SevenNet-0 (machine-learned potential) gives PtNiGeSi (Pmm2) a volume of 13.9 Å³ per atom.
PET-OMat-S (machine-learned potential) gives Ag3BiTe4 (I4/mmm) a volume of 27.7 Å³ per atom.
r²SCAN+rVV10 predicts that CaPt3Al2 (P6/mmm) has a volume of 17.5 Å³ per atom.
Experimentally, Ba2In2O5 (Ima2) has a volume of 16.97 Å³/atom (diffraction). DFT-PBEsol gives Ba2In2O5 (P4/mmm) a volume of 16.2 Å³ per atom.
SCAN+rVV10 gives Cs2MgI2Cl2 (I4/mmm) (-2.25% [100] uniaxial strain) a volume of 35.8 Å³ per atom.
PET-OMAD-S (machine-learned potential) predicts that Al2BAs3 (P3m1) (-0.5% [0001] uniaxial strain) has a volume of 19.8 Å³ per atom.
DFT-HSE06 gives ordered Cd0.8Hg0.2Se (R3m) (at p = 4 GPa) a volume of 27.2 Å³ per atom.
PET-OMat-S (machine-learned potential) gives Nb2CrMn (Fm-3m) (+2% [001] uniaxial strain) a volume of 14.8 Å³ per atom.
AM05 predicts that AgCuHgSnS4 (I-4) has a volume of 22.5 Å³ per atom.
DFT-PBEsol gives In3B2As4Sb (R3m) a volume of 23.1 Å³ per atom.
GFN1-xTB (tight binding) gives BAl3P3As (P3m1) a volume of 19.1 Å³ per atom.
DFT-r2SCAN gives MgSnS3 (Pnma) a volume of 20.6 Å³ per atom.
LDA+U predicts that CaMn2O8 (P-3m1) has a volume of 13.0 Å³ per atom.
DFT-r2SCAN predicts that Ti8Mo2CoNi (I4/mmm) has a volume of 15.3 Å³ per atom.
DFT-PBEsol gives GaAl3As3Sb (P3m1) a volume of 24.3 Å³ per atom.
DFT-PBEsol predicts that BeCu2SnTe4 (I-42m) has a volume of 26.3 Å³ per atom.